Calculations on Au5 Ti1 Zn4 [No. 47] with r²SCAN (remark: metallic, and in good metals electrons carry most of the heat) yield a bulk over shear modulus of 5.18, a longitudinal sound speed of 3.58 km/s, a transverse sound speed of 1.40 km/s, a mean sound speed of 1.59 km/s, a Debye temperature of 188 K and a minimum lattice thermal conductivity of 0.56 W/(m K).
Calculations on Hf1 Ru1 Zr4 [No. 12] with r²SCAN (remark: metallic, and in good metals electrons carry most of the heat) yield a bulk over shear modulus of 2.08, a longitudinal sound speed of 4.71 km/s, a transverse sound speed of 2.55 km/s, a mean sound speed of 2.84 km/s, a Debye temperature of 307 K and a minimum lattice thermal conductivity of 0.72 W/(m K).
With r²SCAN, we obtain for ordered ScSb0.75P0.25 [No. 65] (remark: metallic, and in good metals electrons carry most of the heat) a bulk over shear modulus of 1.69, a longitudinal sound speed of 5.22 km/s, a transverse sound speed of 3.00 km/s, a mean sound speed of 3.33 km/s, a Debye temperature of 346 K and a minimum lattice thermal conductivity of 0.76 W/(m K).
With r²SCAN, we obtain for La1 Mg1 Zn1 [No. 189] (remark: metallic, and in good metals electrons carry most of the heat) a bulk over shear modulus of 2.08, a longitudinal sound speed of 3.83 km/s, a transverse sound speed of 2.07 km/s, a mean sound speed of 2.32 km/s, a Debye temperature of 235 K and a minimum lattice thermal conductivity of 0.52 W/(m K).
With r²SCAN, we obtain for Ga2 Ru3 Y5 [No. 199] (remark: metallic, and in good metals electrons carry most of the heat) a bulk over shear modulus of 2.41, a longitudinal sound speed of 4.53 km/s, a transverse sound speed of 2.34 km/s, a mean sound speed of 2.62 km/s, a Debye temperature of 279 K and a minimum lattice thermal conductivity of 0.65 W/(m K).
With r2SCAN+rVV10, we obtain for S1 Se1 Sn4 Te2 [No. 10] (remark: metallic, and in good metals electrons carry most of the heat) a bulk over shear modulus of 1.64, a longitudinal sound speed of 3.91 km/s, a transverse sound speed of 2.27 km/s, a mean sound speed of 2.52 km/s, a Debye temperature of 246 K and a minimum lattice thermal conductivity of 0.50 W/(m K).
Calculations on Al1 Mg1 Y3 [No. 63] with r²SCAN (remark: metallic, and in good metals electrons carry most of the heat) yield a bulk over shear modulus of 1.43, a longitudinal sound speed of 5.07 km/s, a transverse sound speed of 3.05 km/s, a mean sound speed of 3.37 km/s, a Debye temperature of 335 K and a minimum lattice thermal conductivity of 0.69 W/(m K).
Calculations on As1 La2 Sn1 [No. 63] with r2SCAN+rVV10 (remark: metallic, and in good metals electrons carry most of the heat) yield a bulk over shear modulus of 1.84, a longitudinal sound speed of 4.19 km/s, a transverse sound speed of 2.35 km/s, a mean sound speed of 2.62 km/s, a Debye temperature of 249 K and a minimum lattice thermal conductivity of 0.50 W/(m K).
With r²SCAN, we obtain for HoAuGe [P63mc] (remark: metallic, and in good metals electrons carry most of the heat) a bulk over shear modulus of 2.06, a longitudinal sound speed of 3.84 km/s, a transverse sound speed of 2.09 km/s, a mean sound speed of 2.33 km/s, a Debye temperature of 253 K and a minimum lattice thermal conductivity of 0.60 W/(m K).
With r²SCAN, we obtain for SrCaMg4 [F-43m] (remark: metallic, and in good metals electrons carry most of the heat) a bulk over shear modulus of 1.52, a longitudinal sound speed of 5.12 km/s, a transverse sound speed of 3.03 km/s, a mean sound speed of 3.35 km/s, a Debye temperature of 322 K and a minimum lattice thermal conductivity of 0.65 W/(m K).
With r²SCAN, we obtain for Ca9 In3 N2 [No. 164] a bulk over shear modulus of 1.24, a longitudinal sound speed of 4.96 km/s, a transverse sound speed of 3.09 km/s, a mean sound speed of 3.40 km/s, a Debye temperature of 339 K and a minimum lattice thermal conductivity of 0.69 W/(m K).
Calculations on Fe1 Rh5 Zn2 [No. 139] with r²SCAN (remark: metallic, and in good metals electrons carry most of the heat) yield a bulk over shear modulus of 2.30, a longitudinal sound speed of 5.61 km/s, a transverse sound speed of 2.95 km/s, a mean sound speed of 3.29 km/s, a Debye temperature of 413 K and a minimum lattice thermal conductivity of 1.1 W/(m K).
Calculations on Sr2LaMg [P4mm] with r²SCAN (remark: metallic, and in good metals electrons carry most of the heat) yield a bulk over shear modulus of 1.49, a longitudinal sound speed of 3.24 km/s, a transverse sound speed of 1.93 km/s, a mean sound speed of 2.14 km/s, a Debye temperature of 181 K and a minimum lattice thermal conductivity of 0.32 W/(m K).
With r²SCAN, we obtain for Al4 Au3 La2 Zr1 [No. 115] (remark: metallic, and in good metals electrons carry most of the heat) a bulk over shear modulus of 2.57, a longitudinal sound speed of 4.20 km/s, a transverse sound speed of 2.13 km/s, a mean sound speed of 2.39 km/s, a Debye temperature of 255 K and a minimum lattice thermal conductivity of 0.61 W/(m K).
Calculations on In3 Mg12 Rh1 [No. 123] with r²SCAN (remark: metallic, and in good metals electrons carry most of the heat) yield a bulk over shear modulus of 2.40, a longitudinal sound speed of 4.59 km/s, a transverse sound speed of 2.38 km/s, a mean sound speed of 2.66 km/s, a Debye temperature of 287 K and a minimum lattice thermal conductivity of 0.68 W/(m K).
With r²SCAN, we obtain for Pd1 Sn4 [No. 125] (remark: metallic, and in good metals electrons carry most of the heat) a bulk over shear modulus of 3.00, a longitudinal sound speed of 3.36 km/s, a transverse sound speed of 1.61 km/s, a mean sound speed of 1.81 km/s, a Debye temperature of 186 K and a minimum lattice thermal conductivity of 0.44 W/(m K). Experiment gives Pd1 Sn4 (orthorhombic PtSn4-type, Ccce) a Debye temperature of 230 K (single crystal, calorimetric, relaxation calorimetry).
With r²SCAN, we obtain for Ba1 Cu1 Ga2 Zn1 [No. 119] (remark: metallic, and in good metals electrons carry most of the heat) a bulk over shear modulus of 2.68, a longitudinal sound speed of 3.58 km/s, a transverse sound speed of 1.79 km/s, a mean sound speed of 2.00 km/s, a Debye temperature of 215 K and a minimum lattice thermal conductivity of 0.52 W/(m K).
Calculations on V2RuN [P63/mmc] with r²SCAN (remark: metallic, and in good metals electrons carry most of the heat) yield a bulk over shear modulus of 2.02, a longitudinal sound speed of 7.69 km/s, a transverse sound speed of 4.20 km/s, a mean sound speed of 4.68 km/s, a Debye temperature of 625 K and a minimum lattice thermal conductivity of 1.8 W/(m K).
With r²SCAN, we obtain for Ge6 Rh7 Y4 [No. 229] (remark: metallic, and in good metals electrons carry most of the heat) a bulk over shear modulus of 1.72, a longitudinal sound speed of 5.45 km/s, a transverse sound speed of 3.12 km/s, a mean sound speed of 3.46 km/s, a Debye temperature of 400 K and a minimum lattice thermal conductivity of 0.98 W/(m K).
Calculations on In3 Zr1 [No. 139] with r²SCAN (remark: metallic, and in good metals electrons carry most of the heat) yield a bulk over shear modulus of 1.69, a longitudinal sound speed of 4.30 km/s, a transverse sound speed of 2.47 km/s, a mean sound speed of 2.74 km/s, a Debye temperature of 290 K and a minimum lattice thermal conductivity of 0.65 W/(m K).
Calculations on SrBi5O9 [P1] with r2SCAN+rVV10 yield a bulk over shear modulus of 2.33, a longitudinal sound speed of 3.41 km/s, a transverse sound speed of 1.78 km/s, a mean sound speed of 1.99 km/s, a Debye temperature of 230 K and a minimum lattice thermal conductivity of 0.58 W/(m K).
Calculations on V5Mn6Si [Cmmm] with r²SCAN (remark: metallic, and in good metals electrons carry most of the heat) yield a bulk over shear modulus of 1.23, a longitudinal sound speed of 5.78 km/s, a transverse sound speed of 3.61 km/s, a mean sound speed of 3.98 km/s, a Debye temperature of 501 K and a minimum lattice thermal conductivity of 1.3 W/(m K).
With r²SCAN, we obtain for SrIrIn6 [Pmma] (remark: metallic, and in good metals electrons carry most of the heat) a bulk over shear modulus of 2.08, a longitudinal sound speed of 3.53 km/s, a transverse sound speed of 1.91 km/s, a mean sound speed of 2.13 km/s, a Debye temperature of 218 K and a minimum lattice thermal conductivity of 0.48 W/(m K).
With r²SCAN, we obtain for ordered Sr1.5Ca1.5Ga2 [No. 38] (remark: metallic, and in good metals electrons carry most of the heat) a bulk over shear modulus of 2.94, a longitudinal sound speed of 3.54 km/s, a transverse sound speed of 1.72 km/s, a mean sound speed of 1.93 km/s, a Debye temperature of 181 K and a minimum lattice thermal conductivity of 0.39 W/(m K).
With r²SCAN, we obtain for Ca8 In2 Sn1 [No. 12] (remark: metallic, and in good metals electrons carry most of the heat) a bulk over shear modulus of 1.55, a longitudinal sound speed of 4.11 km/s, a transverse sound speed of 2.42 km/s, a mean sound speed of 2.68 km/s, a Debye temperature of 248 K and a minimum lattice thermal conductivity of 0.48 W/(m K).
Calculations on V6MnSi [Pm-3] with r²SCAN (remark: metallic, and in good metals electrons carry most of the heat) yield a bulk over shear modulus of 1.63, a longitudinal sound speed of 7.06 km/s, a transverse sound speed of 4.10 km/s, a mean sound speed of 4.55 km/s, a Debye temperature of 579 K and a minimum lattice thermal conductivity of 1.5 W/(m K).
Calculations on Y2(CN2)3 (yttrium carbodiimide) [No. 167] with r²SCAN yield a bulk over shear modulus of 3.63, a longitudinal sound speed of 6.30 km/s, a transverse sound speed of 2.83 km/s, a mean sound speed of 3.19 km/s, a Debye temperature of 375 K and a minimum lattice thermal conductivity of 1.0 W/(m K).
Calculations on Ag1 Pd2 Sc4 [No. 166] with r²SCAN (remark: metallic, and in good metals electrons carry most of the heat) yield a bulk over shear modulus of 3.60, a longitudinal sound speed of 4.56 km/s, a transverse sound speed of 2.05 km/s, a mean sound speed of 2.31 km/s, a Debye temperature of 253 K and a minimum lattice thermal conductivity of 0.65 W/(m K).
Calculations on Br6 Na2 Sn1 [No. 162] with r2SCAN+rVV10 yield a bulk over shear modulus of 2.21, a longitudinal sound speed of 2.19 km/s, a transverse sound speed of 1.16 km/s, a mean sound speed of 1.30 km/s, a Debye temperature of 123 K and a minimum lattice thermal conductivity of 0.26 W/(m K).
Calculations on Ga1 Ir1 Sc4 Zn2 [No. 166] with r²SCAN (remark: metallic, and in good metals electrons carry most of the heat) yield a bulk over shear modulus of 1.87, a longitudinal sound speed of 5.15 km/s, a transverse sound speed of 2.87 km/s, a mean sound speed of 3.20 km/s, a Debye temperature of 364 K and a minimum lattice thermal conductivity of 0.89 W/(m K).
Calculations on Co1 Ru2 Sc3 [No. 123] with r²SCAN (remark: metallic, and in good metals electrons carry most of the heat) yield a bulk over shear modulus of 2.22, a longitudinal sound speed of 5.53 km/s, a transverse sound speed of 2.93 km/s, a mean sound speed of 3.28 km/s, a Debye temperature of 387 K and a minimum lattice thermal conductivity of 1.0 W/(m K).
Calculations on Fe1 Ga2 Se4 [No. 82] with r²SCAN yield a bulk over shear modulus of 2.37, a longitudinal sound speed of 3.61 km/s, a transverse sound speed of 1.87 km/s, a mean sound speed of 2.10 km/s, a Debye temperature of 215 K and a minimum lattice thermal conductivity of 0.49 W/(m K).